Within r²SCAN+D3(BJ), CdAt2 (R-3m) is found to have an average volume per atom of 39 A^3/atom.
PbHg2ZnTe4 (Pmm2, #25) was studied in r²SCAN0, where its calculated direct gap Eg,dir equals 1.972 eV.
Y3AgO6 (P2/m, #10) (same cell size and shape as La3AgO6) was studied in DD-PBE0+SOC, where its calculated band gap Eg equals 2.3 eV.
Within PET-MAD-S 1.6+D3(BJ) (machine-learned potential), In4GeSb2S (I-42m, #121) is found to have a C44 of 25.54 GPa, a Poisson's ratio from the Hill-averaged bulk and shear moduli of 0.329, a polycrystalline P-wave velocity of 3.679 km s⁻¹, a polycrystalline transverse sound velocity of 1.859 km s⁻¹ and a Debye temperature derived from elastic moduli of 198.1 K.
Zn2Hg2SeTe3 (P3m1, #156) was studied in MVS, where its me* equals 0.14 m0.
Within GGA-PBEsol, Ga4PAs2Sb (I-4, #82) (under uniaxial strain of -3% in the [110] direction, other dimensions fixed) is found to have a calculated band gap Eg of 0.3 eV.
Within HSE, HfTaW (Imma) is found to have an average volume per atom of 19 A^3/atom.
chalcostibite copper antimony disulphide (under uniaxial strain of +3.6% in the [100] direction, other dimensions fixed) was studied in GGA-PBEsol, where its calculated direct gap Eg,dir equals 0.841 eV. In the lab, unstrained CuSbS2 (Pnma) shows a smallest direct gap of 1.45 eV (powder, diffuse reflectance).
Within GGA-PBEsol, Cu2ZrS3 (C2/m, #12) is found to have a me* of 0.79 m0.
SiGeN2O (P1, #1) was studied in DD-r²SCANH, where its calculated band gap Eg equals 6.4 eV.
Co2HfGe2 (I4/mmm, #139) was studied in PET-OMat-S (machine-learned potential), where its C44 equals 70.23 GPa, its Poisson's ratio from the Hill-averaged bulk and shear moduli equals 0.324, its polycrystalline P-wave velocity equals 5.006 km s⁻¹, its polycrystalline transverse sound velocity equals 2.557 km s⁻¹ and its Debye temperature derived from elastic moduli equals 349.6 K.
Within PET-OMat-S+D3(BJ) (machine-learned potential), MgCdZn3O5 (R3m) is found to have a lowest Γ-point phonon frequency excluding acoustic modes (imaginary reported as negative) of 42.99 1/cm, an isotropic average of the lattice thermal conductivity tensor at 300 K of 15.00 W/(m K), a κph(300 K) perpendicular to the c axis of 19.18 W/(m K), a κph ∥ c at 300 K of 6.641 W/(m K) and an average lattice thermal conductivity of the isotopically pure crystal at 300 K of 16.12 W/(m K).
Within HSE, CuCdAlS3 (Cm) is found to have a shortest bond length from Cd to its first coordination sphere of 2.506 Å and a longest Cd–neighbour distance in the first coordination sphere of 2.587 Å.
Within N12, face-centered cubic gold (-1.5% isotropic strain within the (111) plane) is found to have a ρ0λ within the basal plane of 8.359 10⁻¹⁶ Ω m², a (ρλ)_c of 8.563 10⁻¹⁶ Ω m² and an average in-plane normal stress (+ tensile, − compressive) of -2.836 GPa.
ZrCoNiSi2 (I-4m2) was studied in OFR2, where its E_form equals -0.8 eV/atom.
CdGa2S4 (I-4) (on the lattice of CoGa2S4) was studied in MACE-MPA-0 (machine-learned potential), where its lowest Γ-point phonon frequency excluding acoustic modes (imaginary reported as negative) equals 86.59 1/cm.
Within PET-OMat-S (machine-learned potential), BaSb (P-62m, #189) is found to have an average volume per atom of 45 A^3/atom.
Within r²SCAN, TiNb2Mn3 (P4/mmm, #123) (under uniaxial strain of -1% in the [100] direction) is found to have an average volume per atom of 14 A^3/atom.
AlGaSSe2 (Cc, #9) was studied in DFT-LDA, where its calculated band gap Eg equals 1.9 eV.
L21 MgNi2Sb was studied in optB88-vdW, where its density of states within about 0.2 eV of the Fermi energy equals 0.446 states/eV per atom and its average electron speed at the Fermi level equals 5.926 10⁵ m/s.
Within mBJ, ScGaN2 (Cm, #8) is found to have a calculated direct gap Eg,dir of 3.253 eV.
Mo2RhCo (Pmmm) (+2.4% uniaxial strain along [001]) was studied in HSE, where its lowest Γ-point phonon frequency excluding acoustic modes (imaginary reported as negative) equals 147.1 1/cm.
CaCuAs (P4/nmm, #129) was studied in OFR2, where its calculated band gap Eg equals 0.0 eV.
low quartz (silicon(IV) oxide) (-1% isotropic strain within the (0001) plane) was studied in DD-PBE0, where its calculated direct gap Eg,dir equals 10.66 eV. In experiments on unstrained SiO2 (P42/mnm), the optical gap is 8.75 eV (single crystal, 290 K, optical absorption threshold).